Calculated properties

## Zr2NbC2N (P-3m1), Ta substituting for Nb, 1 in 4
r²SCAN results
electronic density of states near the Fermi level (within about 0.4 eV): 0.252 states/eV per atom

## OsMg2H6 (1 1 1) (#225), 15.3-Å-thick slab
GGA-PBE results
electron affinity (EA): 1.8 eV

## GaInSbAs (11-20) (#160), 8.8-Å-thick slab
RPBE results
remark: doubtful: it includes the strain energy of another functional's geometry
surface formation energy: 0.2 J m-2

## Ni2Fe3 (#166)
DFT-LDA results
remark: doubtful: it includes the strain energy of another functional's geometry
E_f: 0.1 eV per atom

## beta-Si3N4, C(N) (site 1 of 2), substitution level 1/16
GGA-PBE results
net spin magnetic moment per cell: 1 μB
largest atomic spin magnetic moment: 0.760 μB

## AlScLu2O6 (#146)
BLYP results
CBM effective mass: 2.11 m_0

## Cu2GaAlO4 (C2/m), neutral Al vacancy, under +2.4% of biaxial strain in the (10-10) plane, 32-atom cell
GGA-PBEsol results
net spin magnetic moment per cell: 3 μB
largest atomic spin magnetic moment: 0.270 μB

## In2PAs (0 0 1) (#198), 11.1-Å-thick slab
PET-OMat-S (machine-learned potential) results
surface formation energy: 0.4 J m-2

## BiAu2Ag2K8Sb3 (#8)
PET-OMat-S+D3(BJ) (machine-learned potential) results
E_f: -0.4 eV per atom

## WMo (Cmme), (010) surface, 8.9 Å film
PET-OMat-S (machine-learned potential) results
surface formation energy: 3.0 J m-2

## Al2Bi2Cu2S3Cl8 (#176), free-standing 2D crystal, 2-layer stack
vdW-DF-C09 results
calculated Eg: 1.3 eV

## InGaSe2 (P-6m2)
HSE06@PBE results
calculated largest energy gap near the Fermi level: 1.060 eV
calculated electronic gap between occupied and empty levels: 1.060 eV

## InAlCu2Se4 (#82)
PET-OMAD-S (machine-learned potential) results
incompressibility: 65 GPa

## TiTaSi4 (1 1 0) (#22), 6.2-Å-thick slab
GGA-PBE results
calculated Eg: 0.0 eV

## MoHfN2 (11-20) (#187), 6.0-Å-thick slab
GGA-PBE results
work function φ: 4.0 eV

## Sn3SSe5 (#156), I(S), substitution level 1/4
RPBE+D3 results
calculated largest energy gap near the Fermi level: 0.395 eV
calculated electronic gap between occupied and empty levels: 0.000 eV
measured: undoped Sn3SSe5 (alloy, P-3m1): optical gap 1.41 eV (300 K, piezoreflectance)

## AlIn2P3 (#156), Hf(In) (site 1 of 2), substitution level 1/8
DFT-LDA results
remark: doubtful: the moment doesn't fit the electron count, so bands are partly filled on this k-mesh
net spin magnetic moment per cell: 0.547 μB
largest atomic spin magnetic moment: 0.180 μB

## Ga2AsI (#8), free-standing 2D crystal, 1-layer slab
PBEsol+D3(BJ) results
remark: doubtful
electron affinity (EA): 4.3 eV

## Hf2S3Se (#8), free-standing 2D crystal, 3-layer stack
PBE0@PBE results
calculated Eg^dir: 2.481 eV

## CuAg2Co (1 0 0) (#40), 8.6-Å-thick slab
GGA-PBEsol results
electronic density of states near the Fermi level (within about 0.2 eV): 0.928 states/eV per atom
spin polarisation in the vicinity of the Fermi level: -68.49 %
largest atomic spin magnetic moment: 1.676 μB

## Sn3SiGeC3 (#156)
DFT-LDA results
electronic density of states near the Fermi level (within about 0.4 eV): 0.204 states/eV per atom

## AlInAsSb (11-20) (#160), 8.8-Å-thick slab
r²SCAN results
ionization energy: 5.2 eV

## InGa3SeS3 (P3m1), neutral Se vacancy, 32-atom cell, from the pure elements
r2SCAN+D3(BJ)-ATM results
E_form: 3.0 eV

## TiZrHf2O8 (#121)
HSE results
calculated largest energy gap near the Fermi level: 5.064 eV
calculated electronic gap between occupied and empty levels: 5.064 eV